Compound, Symmetry, System, Functional, Remark, Maximum zone-center phonon frequency (no LO-TO splitting) [cm⁻¹], measured
RhAlMo2, "P4/mmm, no. 123", -, PET-MAD-S 1.6 (machine-learned potential), without LO-TO splitting, 328, -
Ga2Sr3Se6, "I4/mmm, no. 139", -, HSE06, without LO-TO splitting, 292, -
Ir2TaSc, "Pm, no. 6", -, PBEsol, without LO-TO splitting, 253, -
cadmoselite (cadmium(II) selenide), -, uniaxial [11-20] strain of +1.5%, r2SCAN, without LO-TO splitting, 183, -
InLaSe2, "Pmn21, no. 31", -, r2SCAN, without LO-TO splitting, 200, -
WC-type molybdenum mononitride, "P-6m2, no. 187", +1.2% [11-20]/[0001] shear strain, HSE06, without LO-TO splitting, 535, -
AuBa2O2Br, "R-3m, no. 166", -, r2SCAN, without LO-TO splitting, 586, -
CuNaF2, "R-3m, no. 166", -, PBEsol, without LO-TO splitting, 584, -
Ni2Nb, "Immm, no. 71", +2.4% equibiaxial strain in (001), r2SCAN, without LO-TO splitting, 233, -
zirconium(IV) chloride, "I-42m, no. 121", -, LDA, without LO-TO splitting, 418, -
Co3Si2, "R-3m, no. 166", -, r2SCAN, without LO-TO splitting, 485, -
1T-vanadium(IV) sulfide, "P-3m1, no. 164", -, HSE06+D3(BJ), without LO-TO splitting, 443, "highest zone-centre phonon = 390 cm⁻¹ (powder, 5 K, far-infrared absorption in a CsI pellet)"
GeSi2, I41/amd, at 0.5 GPa, PBEsol, without LO-TO splitting, 485, -
ordered Hg0.8Zn0.2S0.8Se0.2, "R3m, no. 160", -, PBEsol, without LO-TO splitting, 309, -
ordered InP0.5Sb0.5, "R3m, no. 160", -, MACE-MPA-0+D3(BJ) (machine-learned potential), without LO-TO splitting, 319, -
ordered ZnGe0.5Si0.5Sb0.5P1.5, "P1, no. 1", -, PBEsol, without LO-TO splitting, 456, -
Zr2N2Te, P63/mmc, +1% biaxial strain in the (0001) plane, HSE06, without LO-TO splitting, 651, -
ZnIrBa2N, "P4/mmm, no. 123", uniaxial [110] strain of -1%, HISS, without LO-TO splitting, 812, -
HfSn2SiO8, "Imm2, no. 44", -, PET-MAD-S 1.6 (machine-learned potential), without LO-TO splitting, 839, -
krypton, "Pm-3n, no. 223", under 6 GPa pressure, rVV10, without LO-TO splitting, 190, -
ZnPdBaAs2, "I-4m2, no. 119", -, SevenNet-l3i5 (machine-learned potential), without LO-TO splitting, 164, -
Ru3ScC, "Pm-3m, no. 221", -, PBEsol, without LO-TO splitting, 556, -
Li2Ga, Cmcm, -, HSE06, without LO-TO splitting, 413, -
Cu2GaAl, C2/m, -, HSE06, without LO-TO splitting, 280, -
In5N4Sb, "R3m, no. 160", -, MACE-MPA-0 (machine-learned potential), without LO-TO splitting, 558, -
ordered Ga0.5Al0.5P0.5As0.5, "R3m, no. 160", "under uniaxial strain of -3% in the [0001] direction, other dimensions fixed", PBEsol, without LO-TO splitting, 449, -
InSc2Mg, "P4/mmm, no. 123", -, r2SCAN, without LO-TO splitting, 270, -
RuNa2Cl6, "R-3, no. 148", using the Na2RuBr6 cell parameters, r2SCAN+rVV10, without LO-TO splitting, 317, -
Be7CdS5Se3, "P3m1, no. 156", +1% equibiaxial strain in (0001), r2SCAN, without LO-TO splitting, 633, -
Pd2V3, "I4/mmm, no. 139", -, PET-MAD-S 1.6 (machine-learned potential), without LO-TO splitting, 329, -
HgAu2Cl2Br2, "C2, no. 5", using the Ag2HgCl2Br2 cell parameters, HSE06, without LO-TO splitting, 303, -
MgZr2Rh, P4mm, at 3 GPa, PBEsol, without LO-TO splitting, 298, -